First-principles data

compound  symmetry  case  theory  mean atomic volume [Å^3/atom]  observed
monoclinic Zn₂Pb₃S₃Se₂  No. 8  -  r²SCAN  27  -
CuBiSeCl2  Cmcm  +1.6% biaxial strain in the (001) plane  rev-vdW-DF2  23  -
Ga8Se7S  P3m1  +0.5% biaxial strain in the (0001) plane  PBE+D3(BJ)  24  -
HfNiSi  F-43m  +2.25% uniaxial strain along [001]  PET-OMat-S (machine-learned potential)  16  -
tetragonal ordered W₀.₈₇₅Mo₀.₁₂₅  No. 115  -3% [110] uniaxial strain  GFN1-xTB (tight binding)  18  -
monoclinic caesium hydrogen sulphate (CsHSO₄)  No. 14  -2.4% [100] uniaxial strain  SevenNet-0 (machine-learned potential)  17  unstrained CsHSO4 (P21/c): volume = 16.34 Å³/atom (diffraction)
trigonal ZnMg₂O₃  No. 156  -  r²SCAN  12  -
D023-Ga₃Zr  No. 139  -  PET-MAD-S 1.6 (machine-learned potential)  17  -
tetragonal AlCo₂Ti  No. 123  -1.5% [001] uniaxial strain  LDA  12  -
trigonal elemental selenium (Se)  No. 152  -  LDA  23  volume = 27.26 Å³/atom (diffraction)
orthorhombic ordered Ge₀.₂₅Si₀.₇₅O₂  No. 71  -  PET-OMat-S (machine-learned potential)  8  -
orthorhombic TaAu₃S₂Te₂  No. 35  -0.8% equibiaxial strain in (010)  MACE-MPA-0 (machine-learned potential)  28  -
monoclinic W₃Al  No. 10  -  r2SCAN+rVV10  15  -
monoclinic ordered Zr₀.₅Ti₀.₅O₂  No. 13  -1.2% equibiaxial strain in (001)  rigid-ion Morse (force field)  13  -
WSe2  Pa-3  -  rev-vdW-DF2  20  WSe2 (P63/mmc): volume = 20.26 Å³/atom (diffraction)
rock-salt scandium monosulphide  -  -  PBE  18  volume = 17.23 Å³/atom (diffraction)